Simulation summary

tin diselenide (SnSe2) (I4/mcm), (301) facet
functional: r2SCAN+rVV10
specific surface energy: 0.31 J/m^2

YMoO3 (Pnma), (121) facet
functional: r2SCAN+U
specific surface energy: 1.59 J/m^2

ordered Ba0.125Sr0.875Cu2SiSe4 (I222), (001) facet
functional: r2SCAN meta-GGA
specific surface energy: 0.32 J/m^2

europium(III) iodide (EuI3) (Cmcm), (021) facet
functional: r2SCAN+rVV10
specific surface energy: 0.19 J/m^2

La2TiO5 (Pnma), (110) surface
functional: r2SCAN meta-GGA
specific surface energy: 0.79 J/m^2

Mo2CoB2 (Immm), (010) facet, spin polarisation off
functional: r2SCAN meta-GGA
specific surface energy: 3.42 J/m^2

ScGa7N8 (Cm), (001) surface
functional: r2SCAN meta-GGA
specific surface energy: 1.71 J/m^2

Mg3SeS2 (P-3m1), (01-13) facet
functional: r2SCAN+rVV10
specific surface energy: 0.72 J/m^2

ZrFeP (Pnma), (013) surface, no spin
functional: DFT (PBEsol)
specific surface energy: 2.40 J/m^2

ZnBeGe2N4 (Pc), (230) facet
functional: r2SCAN meta-GGA
remark: may be polar
specific surface energy: 2.12 J/m^2

HfMo2 (P6_3/mmc), (10-11) facet
functional: r2SCAN meta-GGA
specific surface energy: 2.90 J/m^2

Cu3GaSe4 (I-42m), (111) facet
functional: r2SCAN meta-GGA
specific surface energy: 0.53 J/m^2

Ag2HgGeTe2S2 (P1), (110) facet
functional: r2SCAN meta-GGA
remark: may be polar
specific surface energy: 0.30 J/m^2

Ni27ZnSi26 (Pm-3m), (100) facet, spin polarisation off
functional: r2SCAN meta-GGA
specific surface energy: 0.82 J/m^2

Ga3BN4 (Cm), (11-1) facet
functional: r2SCAN+rVV10
specific surface energy: 1.63 J/m^2

face-centered cubic platinum, (331) facet
functional: r2SCAN+rVV10
specific surface energy: 2.35 J/m^2
observed: Pt (Fm-3m): mean surface energy = 2.49 J/m² (by extrapolating the liquid's surface tension to 0 K)

Sr3Au4Al4 (I-43m), (110) facet
functional: r2SCAN meta-GGA
specific surface energy: 0.87 J/m^2

La5N4F (Immm), (001) facet
functional: r2SCAN meta-GGA
specific surface energy: 0.76 J/m^2

Heusler LiPd2Ge (Fm-3m), (331) facet
functional: r2SCAN meta-GGA
specific surface energy: 0.98 J/m^2

In2Ti2O7 (C2/m), (110) facet
functional: r2SCAN meta-GGA
specific surface energy: 1.09 J/m^2

scandium tellurate (Sc2TeO6) (P4_2/mnm), (211) facet
functional: r2SCAN meta-GGA
specific surface energy: 1.46 J/m^2

Hg8Cd3TiTe12 (P1), (111) facet
functional: r2SCAN+rVV10
specific surface energy: 0.30 J/m^2

Mg2Rh3Sn (Cmmm), (111) facet
functional: r2SCAN meta-GGA
specific surface energy: 1.88 J/m^2

Mn2FeCo (F-43m), (210) facet
functional: r2SCAN meta-GGA
specific surface energy: 2.09 J/m^2